Computed values

CHGNet 0.3.0 (machine-learned potential) predicts that fergusonite YNbO4 (C2/c) (-2.25% biaxial strain in the (010) plane, other dimensions held) has a strain energy of 14.38 meV per atom and a mean in-plane stress σ∥ (positive = tensile) of -8.281 GPa.
Stillinger-Weber (force field) predicts that Cd₂Zn₃S₂Se₃ (Imm2) has a Hill-averaged shear modulus GH of 29.62 GPa, a Young's modulus (Voigt–Reuss–Hill average) of 77.39 GPa, a Poisson's ratio (Hill) of 0.306, a longitudinal wave velocity of the polycrystalline aggregate of 4.552 km s⁻¹, an aggregate shear-wave velocity VS of 2.405 km s⁻¹ and a Debye temperature from elastic wave velocities of 279.8 K.
DSH predicts that C10H12As2O4 (P-1) has a computed band gap Eg of 6.5 eV.
PBEsol gives TaV6 (I4/mmm) a DOS near EF (about ±0.2 eV) of 1.625 states/eV per atom, a Hill-averaged shear modulus GH of 37.42 GPa, a Young's modulus (Voigt–Reuss–Hill average) of 105.6 GPa, a stiffness matrix element C11 of 288.0 GPa, a stiffness matrix element C12 of 148.6 GPa and a stiffness matrix element C13 of 156.0 GPa.
r2SCAN predicts that LaV₂O₆ (C2/m) (keeping the ScV₂O₆ lattice) has a DOS near EF (about ±0.2 eV) of 0.411 states/eV per atom, a spin polarization near the Fermi level of 100 % and a maximum local spin moment of 0.526 μB.
HSE06 gives double perovskite Cs₂NaYbCl₆ (remark: 4f levels left out) a computed minimum vertical band gap of 6.793 eV.
HSE06 gives HgCoC₄N₄Se₄ (I-4) (-1.6% (001) biaxial strain) a unit-cell parameter a of 11.15 angstrom, a unit-cell edge length c of 5.490 angstrom, a crystallographic density Dx of 3.303 g cm⁻³, a nearest-neighbor distance averaged over all atoms of 1.506 angstrom, a smallest first-neighbour distance of carbon of 1.157 angstrom and a longest C–X distance (X = first-shell neighbor) of 1.157 angstrom. When unstrained HgCoC4N4Se4 (I-4) is measured, a = 11.281 Å (X-ray diffraction).
r2SCAN predicts that a sheet of W2S3Te (remark: doubtful) has an ionization potential (IP) of 5.9 eV.
PBEsol gives PbHg₂ZnSe₄ (R3m) a formation enthalpy of -0.3 eV/atom.
PET-MAD-S 1.6+D3(BJ) (machine-learned potential) gives Ba₆ZrO₈ (Fm-3m) (shear strain of +6.75% between the [110] and [001] directions) a strain energy of 11.07 meV per atom and a shearing stress of 2.523 GPa.
PBEsol predicts that AgNi2SbTe4 (I-42m) has a lowest Γ-point phonon frequency excluding acoustic modes (imaginary reported as negative) of 42.45 cm^-1.
HSE12s predicts that Mg₂NiCd (Fm-3m) has a computed band gap Eg of 0.0 eV.